At the r2SCAN level, ZrTi2Nb2N5 (R3m) (-1.2% uniaxial strain parallel to [0001]) shows a volume of 10.5 Å³/atom. At the PBE level, LaMnSn2 (Cmcm) shows a volume of 25.4 Å³/atom. At the GFN1-xTB (tight binding) level, Mo2S3Se (P3m1) (+1.5% biaxial strain in the (0001) plane) (remark: doubtful: it relaxed to a cell whose proportions differ from the given one's by over 8%) shows a volume of 18.9 Å³/atom. As measured, PtFe (P4/mmm) has a volume of 13.70 Å³/atom (diffraction). At the BLYP level, PtFe (Pm-3m) (remark: not the ground state) shows a volume of 15.1 Å³/atom. According to PBEsol, Ni2ZnO4 (I41/a) has a volume of 9.7 Å³/atom. At the r2SCAN+D3(BJ) level, CeOTe (F-43m) shows a volume of 24.9 Å³/atom. According to PBE, CoAl2 (Cmmm) has a volume of 12.9 Å³/atom. According to revPBE, SnTiO2Se (Pmm2) (remark: doubtful: it relaxed to a cell whose proportions differ from the given one's by over 8%) has a volume of 19.9 Å³/atom.